Computed values

When HgCa₂F₆ [Immm] is calculated with TASK, the calculated electronic band gap is 4.63 eV.
We ran vdW-DF-cx+U on MnS [I4̄m2] and found that its cell volume per atom is 22.5 Å³/atom. In experiments on MnS (F-43m), the volume is 21.95 Å³/atom (diffraction).
When NaCaLaBr6 [P3] (-0.75% biaxial strain in the (11-20) plane) is calculated with HSE06, the calculated lowest direct bandgap is 4.992 eV.
When CuSr₂LiO₄ [P4/mmm] is calculated with HSE06, the cell volume per atom is 13.1 Å³/atom.